HoHgCd (Immm); DFT-r2SCAN; volume: 23.5 Å³/atom
Cu3Au-type NaPb3; DFT-r2SCAN; volume: 29.3 Å³/atom; vs lab value: volume 29.13 Å³/atom (diffraction)
Bi2Th3O8I2 (I4/mmm); r²SCAN+rVV10; volume: 18.5 Å³/atom
LiGaSi2O6 (Pma2); DFT-r2SCAN; volume: 13.0 Å³/atom; vs lab value: LiGaSi2O6 (P21/c): volume 10.05 Å³/atom (200 K, diffraction)